First-principles data

crystal; symmetry; method; remark; ω_max(Γ) [1/cm]; experiment
wolframite-type MgWO4; P2/c; PBEsol; without LO-TO splitting; 902; highest zone-centre phonon = 916.8 cm⁻¹ (wolframite, single crystal, Raman scattering)
AgPdPt3; C2/c, #15; PET-OMat-S (machine-learned potential); without LO-TO splitting; 200; -